Calculated properties

When a (112) slab of Mg8O16V5 in P1, no. 1 is calculated with r2SCAN+U (remark: with the H2O split), the adsorption energy for H2O bound to a cationic metal or metalloid centre is -0.95 eV and the CO adsorption energy minus H2O adsorption energy on a metal/metalloid cation is 0.20 eV.
When the (021) surface of Sr2BeO3 in Cmce is calculated with r2SCAN+rVV10 (remark: perhaps lowered by a distortion), the surface energy per unit area is 1.04 J m-2.
We ran HSE06 on Ca2CuZn2P3 in P63/mmc and found that its calculated band-gap energy is 0.87 eV.
We ran PBE0 on Cl6Li3Sc in C2, no. 5 and found that its electronic band gap at the PBE0 level is 6.30 eV.
When Cd7Cu16GaO32 in C2, no. 5 (without spin polarization) is calculated with r2SCAN+U, the volume per atom is 10.5 A^3/atom.
We ran r2SCAN+rVV10 on Ag2GeS2Se in Cmc2_1, no. 36 and found that its volume per atom is 23.1 A^3/atom.
When Mn5Si3-type Si3Y5 is calculated with r2SCAN, the elongation of the crystal's equilibrium form is 1, the degree of flatness of the equilibrium particle shape is 1.25, the percentage area of the main crystallographic form in the equilibrium habit is 26 %, the Wulff-shape surface energy Σγ_hkl A_hkl/ΣA_hkl is 1.31 J m-2, the E_form (5 nm NP) is -0.534 eV per atom and the Wulff crystal sphericity is 0.97.
We ran HSE06 with spin-orbit coupling on HfO6Ti2 in C2/m, no. 12 and found that its Eg,dir − Eg (HSE06+SOC) is 0.19 eV and its SOC-induced band gap narrowing (HSE06) is 0.00 eV.
We ran r2SCAN+rVV10 on F5SbSr in Pbcm, no. 57 and found that its B0 is 46 GPa.
We ran r2SCAN+rVV10 on a (11-20) slab of ordered MgSe0.5S0.5 in R3m, no. 160 and found that its surface energy per unit area is 0.67 J m-2.
When Mg3O8V2 in Cmce, no. 64 is calculated with DD-RSH-CAM, the calculated excess of the smallest direct bandgap over the fundamental bandgap at the DD-RSH-CAM level is 0.02 eV.
When Al5Ni in I4/mcm, no. 140 is calculated with r2SCAN, the calculated band-gap energy is 0.00 eV.
When a (10-1) slab of Mg2O7Ta2 in P2_1/c, no. 14 is calculated with r2SCAN (remark: with the H2O split), the adsorption energy for H2O bound to a cationic metal or metalloid centre is -1.29 eV and the H2O adsorption energy minus NH3 adsorption energy on a metal/metalloid cation is 0.09 eV.
When S5Sc6 in C2/m, no. 12 is calculated with r2SCAN, the volumetric mass density is 3.48 g/cm3, the signed distance to the hull of all other phases (positive above) is 4 meV per atom, the cohesive energy is 5.47 eV per atom and the total density of states (TDOS) at EF is 0.44 per eV per atom.
We ran r2SCAN on the (111) surface of Ti3Zn3O in Fd-3m and found that its surface energy per unit area is 1.81 J m-2.
We ran G0W0@r2SCAN (with r2SCAN's spin-orbit coupling added) on Zn3Al2S6 in R3 and found that its calculated spin-orbit-corrected G0W0 minimum direct gap is 4.27 eV and its calculated minimum direct gap minus fundamental gap from G0W0 with spin-orbit coupling is 0.00 eV.
We ran r2SCAN+rVV10 on Cu3Se4V in P-43m, no. 215 and found that its B0 is 43 GPa.
When an isolated Si impurity in B18SiW5 in P3m1, no. 156 is calculated with r2SCAN, the dopant heat of solution ΔH_sol is 2.75 eV and the ΔV per solute atom is -2.0 Å³.
We ran r2SCAN+rVV10 on Y5Se2S5 in C2/m and found that its volume per atom is 23.6 A^3/atom.
We ran r2SCAN on Zr8Ti8Sb8O in Cm (no spin) and found that its volume per atom is 19.9 A^3/atom.
As measured, BaO5PdY2 (P4/mbm) has a volume of 13.78 Å³/atom (diffraction). When BaO5PdY2 in P4/mbm, no. 127 is calculated with HSEsol, the volume per atom is 13.4 A^3/atom.
When Heusler Co2SiV is calculated with r2SCAN, the B0 is 242 GPa.
When Cd8Zn8Te12Se3S in C2 is calculated with HSEsol, the calculated band gap including spin-orbit coupling is 1.46 eV, the volumetric mass density is 5.77 g/cm3 and the signed distance to the hull of all other phases (positive above) is 31 meV per atom.
When Zr3WN6 in Ia-3 is calculated with HSE06, the calculated band-gap energy is 1.87 eV.